GaP0.75As0.25 (P63mc), random alloy / DFT-r2SCAN / volume 20.8 A^3/atom
tetragonal NiSi3P4 (No. 121) / DFT-r2SCAN / volume 17.3 A^3/atom [experimental value: volume 17.22 Å³/atom (diffraction)]
cubic ZnBe3Te4 (No. 215) / DFT-r2SCAN / volume 24.1 A^3/atom
enargite Cu3AsS4 / DFT-r2SCAN / volume 18.1 A^3/atom [experimental value: volume 18.46 Å³/atom (diffraction)]
Zr0.625Ru0.375O2 (No. 60), configurationally random alloy / DFT-r2SCAN / volume 11.8 A^3/atom
Ge0.625Pd0.375S (No. 225), configurationally random alloy / r2SCAN+rVV10 / volume 17.2 A^3/atom
triclinic RbSb2Po4 (No. 2) / r2SCAN+rVV10 / volume 38.0 A^3/atom
orthorhombic HfSnTe4 (No. 36) / r2SCAN+rVV10 / volume 31.7 A^3/atom
AlSb0.109As0.891 (No. 216), configurationally random alloy / r2SCAN+rVV10 / volume 23.4 A^3/atom
LuV0.5Co0.5O3 (No. 62), configurationally random alloy / r2SCAN+U / volume 10.7 A^3/atom
Ag0.254Al0.746 (No. 225), configurationally random alloy / DFT-r2SCAN / volume 16.3 A^3/atom
TiAl0.5Ga0.5 (No. 123), configurationally random alloy / DFT-r2SCAN / volume 15.7 A^3/atom
Ta4C3N (Pm-3m) / DFT-r2SCAN / volume 11.0 A^3/atom
Ti3.667Nb1.333Te4 (I4/m), random alloy / DFT-r2SCAN / volume 23.0 A^3/atom
Zr0.625Ce0.375O2 (No. 137), configurationally random alloy / DFT-r2SCAN / volume 12.1 A^3/atom
orthorhombic SrBi2Ta2O9 (strontium bismuth tantalate) (No. 41) / DFT-r2SCAN / volume 13.9 A^3/atom [experimental value: volume 13.74 Å³/atom (diffraction)]
CuIn0.125B0.875S2 (No. 122), configurationally random alloy / DFT-r2SCAN / volume 14.9 A^3/atom
orthorhombic Ta4SiTe4 (No. 55) / r2SCAN+rVV10 / volume 26.2 A^3/atom [experimental value: volume 25.67 Å³/atom (diffraction)]
cubic Ba3Bi4O12 (No. 229) / DFT-r2SCAN / volume 16.5 A^3/atom
monoclinic Hf2Cr2C3 (No. 12) / DFT-r2SCAN / volume 11.8 A^3/atom
Lu0.75Y0.25VO3 (Pnma), random alloy / r2SCAN+U / volume 11.0 A^3/atom
Hf0.63Zr0.37Se2 (No. 164), configurationally random alloy / r2SCAN+rVV10 / volume 25.4 A^3/atom
In1.5Ga0.5O3 (No. 167), configurationally random alloy / DFT-r2SCAN / volume 12.0 A^3/atom
hexagonal Ni2SbTe2 (No. 194) / r2SCAN+rVV10 / volume 20.8 A^3/atom [experimental value: volume 20.75 Å³/atom (diffraction)]